{"compound": "PbSb2O6", "space_group": "P-31m", "method": "AM05", "volume [Å³ per atom]": 15, "experiment": "volume = 14.49 Å³/atom (diffraction)"}
{"compound": "Cu3AlRh2O6", "space_group": "#12", "method": "PBEsol", "calculated band gap [eV]": 0.9}
{"compound": "K4ClF3", "space_group": "Pm-3m", "method": "LAK", "remark": "doubtful", "hole mass (harmonic mean over directions) [m_e]": 2.353}
{"compound": "otavite (cadmium carbonate)", "space_group": "#167", "method": "PBE", "hole mass (harmonic mean over directions) [m_e]": 1.772}
{"compound": "D022 NbPd3", "method": "PET-OMAD-S (machine-learned potential)", "energy of formation [eV per atom]": -0.5}
{"compound": "rock-salt LaSb", "space_group": "Fm-3m", "method": "PBE", "density of states within about 0.2 eV of the Fermi level [states/eV per atom]": 0.132}
{"compound": "TlSe-type thallium indium ditelluride", "method": "PBEsol", "lattice constant a [Å]": 8.405, "lattice constant c [Å]": 7.134, "density [g/cm³]": 7.571, "mean distance to the nearest neighbour [Å]": 3.009, "experiment": "a = 8.48, c = 7.189 Å (tetragonal TlSe-type (B37), powder, X-ray diffraction)"}
{"compound": "W4Mo", "space_group": "#166", "method": "PBEsol", "resistivity times mean free path, ρλ (along c) [10⁻¹⁶ Ω m²]": 7.685}